- D019 Ti₃Ga, +0.75% uniaxial strain along [11-20]: AM05 E_strain 0.172 meV atom⁻¹, uniaxial normal stress (compression negative) 0.775 GPa
- Li₆CS (space group #187), +3% biaxial strain in the (0001) plane, other dimensions held: PBE ⟨d_NN⟩ 2.203 Å, minimum distance from S to its nearest neighbors 2.374 Å, first-shell S bond distance (max.) 2.835 Å
- Fe (space group #225): optB88-vdW (remark: doubtful) DOS near E_F (about ±0.2 eV) 1.714 states/eV per atom, average v_F 3.640 10⁵ m/s, G_Hill 173.9 GPa, modulus of elasticity (Hill average) 434.4 GPa, C11 431.6 GPa, C12 217.4 GPa; vs experiment: Fe (bcc, Im-3m): shear modulus = 83 GPa; Fe (α, bcc, Im-3m): Young's modulus = 207 GPa (298 K)
- MoVS₄, isolated sheet, +1.6% uniaxial strain in its plane, at right angles to a shortest lattice vector, other dimensions held: PBEsol DOS near E_F (about ±0.2 eV) 0.518 states/eV per atom, E_strain 2.456 meV atom⁻¹, uniaxial stress as force per unit width (positive for tension) 1.785 N/m
- dhcp Co: MACE-MPA-0 (machine-learned potential) V/N 10.9 Å^3/atom; vs experiment: Co (Fm-3m): volume = 11.17 Å³/atom (diffraction)
- hexagonal WO₃ (space group #191): PBE compression modulus 177 GPa; vs experiment: WO3 (P21/c): bulk modulus = 27 GPa
- WS₂, isolated sheet, +2% biaxial strain in its plane: PBEsol ⟨d_NN⟩ 2.417 Å, geometric thickness (center to center of the outermost atoms) 3.441 Å, minimum distance from W to its nearest neighbors 2.392 Å, first-shell W bond distance (max.) 2.787 Å
- MgCd₄S₄Se (space group #160): PW91 electron band mass 0.13 m_e
- PbSnNb2O6 (space group P4/mmm): LAK (remark: doubtful: it includes the strain energy of another functional's geometry) formation enthalpy -2.06 eV per atom
- MgAg₂ (space group #71): PBEsol formation enthalpy -0.18 eV per atom
- OsIrS₄ (space group #10), on the lattice of OsIrSe4: rVV10 DOS near E_F (about ±0.2 eV) 0.968 states/eV per atom
- Sc₄Mn₇Al (space group #164), -3% uniaxial strain along [11-20]: r2SCAN V/N 14.0 Å^3/atom
- cubic CsCdCl₃ (space group #221), +3% biaxial strain in the (001) plane, other dimensions held: PBE ⟨d_NN⟩ 2.926 Å, minimum distance from Cl to its nearest neighbors 2.662 Å, first-shell Cl bond distance (max.) 2.742 Å
- Hf₂Zr₃O₁₀ (space group #12): revTPSS (remark: doubtful: it includes the strain energy of another functional's geometry) formation enthalpy -3.45 eV per atom
- BiTaTe₂Se₂, isolated sheet: PBE (remark: doubtful) DOS near E_F (about ±0.2 eV) 0.282 states/eV per atom
- MnBi (space group #194): PBEsol length of lattice vector a 4.217 Å, unit-cell parameter c 5.631 Å, crystallographic density D_x 10.11 g/cm^3, ⟨d_NN⟩ 2.812 Å, minimum distance from Bi to its nearest neighbors 2.812 Å, first-shell Bi bond distance (max.) 2.812 Å; vs experiment: a = 4.29 Å (hP4), density = 8.8 g/cm³ (hexagonal)
- PtPdAu₆ (space group #123), +2.4% biaxial strain in the (001) plane: WC DOS near E_F (about ±0.2 eV) 0.404 states/eV per atom
- Pb2BiNbO6 (space group P4/mmm), at 4 GPa: r2SCAN relative volume change -2.929 %
- V₂GaO₄ (space group #227): LDA DOS near E_F (about ±0.4 eV) 0.659 states/eV per atom
- MnNi₂Cu (space group #65): LDA length of lattice vector a 4.978 Å, unit-cell parameter b 6.909 Å, unit-cell parameter c 2.451 Å, crystallographic density D_x 9.291 g/cm^3, ⟨d_NN⟩ 2.451 Å, minimum distance from Mn to its nearest neighbors 2.451 Å
- TiSiC2 (space group P3m1): PBE (remark: doubtful) m_h* (harmonic average over directions) 2.879 m_e
- Sr₂TiHfO₆ (space group #38): PBE crystallographic density D_x 6.169 g/cm^3, ⟨d_NN⟩ 2.078 Å, length of lattice vector a 7.987 Å, unit-cell parameter b 5.760 Å, unit-cell parameter c 5.822 Å, average distance from the Hf site to its 6 nearest neighbors 2.061 Å
- Sr₂CrO₄ (space group #69): r2SCAN (remark: not the ground state) DOS near E_F (about ±0.4 eV) 0.532 states/eV per atom, largest local spin magnetic moment μ_spin 2.006 μ_B
- Nb4CN3 (space group Pmmm): PBE computed bandgap energy 0.00 eV
- B2 NiMn (space group Pm-3m), at 15 GPa: PBEsol length of lattice vector a 2.802 Å, crystallographic density D_x 8.575 g/cm^3, ⟨d_NN⟩ 2.427 Å, minimum distance from Mn to its nearest neighbors 2.427 Å, first-shell Mn bond distance (max.) 2.427 Å, relative volume change -6.967 %; vs experiment: NiMn (Pm-3m) at ambient pressure: a = 2.98 Å (diffraction)
- KAgO (space group #139), +3% shear strain between [110] and [001]: r2SCAN ⟨d_NN⟩ 2.261 Å, minimum distance from Ag to its nearest neighbors 2.052 Å, first-shell Ag bond distance (max.) 2.052 Å
- SnGe7 (space group P3m1): PET-OMAD-S (machine-learned potential) formation enthalpy 0.03 eV per atom
- NiAs-type MoN (space group #194): PBE DOS near E_F (about ±0.2 eV) 0.490 states/eV per atom, average v_F 6.791 10⁵ m/s
- TaNbC₂ (space group #164), on the lattice of TaMoC2: PBEsol (remark: without LO-TO splitting) highest optical phonon frequency at Γ 644 cm^-1
- SnGe3Si2N8 (space group Pm): MACE-MPA-0+D3(BJ) (machine-learned potential) compression modulus 171 GPa
- CdGeSb₂Se₅ (space group #156), +1% biaxial strain in the (0001) plane, other dimensions held: rev-vdW-DF2 E_strain 1.610 meV atom⁻¹, average of the two in-plane principal stresses (tension taken as positive) 1.175 GPa
- zinc-blende ZnO: revPBE computed minimum vertical band gap 0.916 eV; vs experiment: band gap = 3.27 eV (zinc blende)